DFT results

Pd2TlTe3 (#166) by r²SCAN+rVV10 -> V/N 27.5 Å3/atom
Hf3CsSb2 (#123) by r²SCAN+rVV10 -> V/N 27.6 Å3/atom
Al3IrO6 (R3) by r²SCAN -> V/N 9.2 Å3/atom
Yb5K2Si12 (#115) by r²SCAN+rVV10 -> V/N 20.5 Å3/atom
TbZrNi2Bi2 (P-4m2) by r²SCAN -> V/N 21.2 Å3/atom
LiNaCl2 (#166) by r²SCAN -> V/N 19.3 Å3/atom
2H-gallium monosulfide by optB86b-vdW -> V/N 21.9 Å3/atom; vs observed: volume 21.57 Å³/atom (diffraction)
Rb2ZrO3 (Cmc21) by r²SCAN -> V/N 19.6 Å3/atom
GaAl3As4O16 (#82) by r²SCAN -> V/N 16.3 Å3/atom
Cs2Pt3Pb5 (P6/mmm) by r²SCAN -> V/N 42.9 Å3/atom
ZnPb3P5O9N5 (#1) by r²SCAN -> V/N 12.4 Å3/atom
Rh3Te (#139) by GGA-PBEsol -> V/N 18.3 Å3/atom
SrV2O6 (C2/m) by r²SCAN+rVV10 -> V/N 14.6 Å3/atom; vs observed: SrV2O6 (Pnma): volume 12.49 Å³/atom (diffraction)
La2GeI2 (R-3m) by r²SCAN+rVV10 -> V/N 37.5 Å3/atom; vs observed: volume 37.51 Å³/atom (diffraction)
Pd2YSr (#59) by DFT-LDA -> V/N 23.0 Å3/atom
AlAu6V2C (#6), no spin by r²SCAN -> V/N 15.3 Å3/atom
NiZr2S4 (P-3m1) by r²SCAN -> V/N 19.4 Å3/atom
LaRh3Si (Pm-3m) by GGA-PBE -> V/N 18.6 Å3/atom
SnAs2O7 (#15) by r²SCAN+rVV10 -> V/N 14.5 Å3/atom
lead carbodiimide (PbCN2) (#62) by r²SCAN -> V/N 16.1 Å3/atom; vs observed: PbCN2 (Pna21): volume 15.75 Å³/atom (diffraction)
Tm5Pd2Tl (P4/mmm) by r²SCAN -> V/N 24.2 Å3/atom
Ce4B3C4 (#10) by r²SCAN+rVV10 -> V/N 14.3 Å3/atom
ilmenite-type MgGeO3 (R-3) by r²SCAN -> V/N 9.7 Å3/atom; vs observed: volume 9.67 Å³/atom (diffraction)
ZrPrGe (#139) by r²SCAN+rVV10 -> V/N 24.9 Å3/atom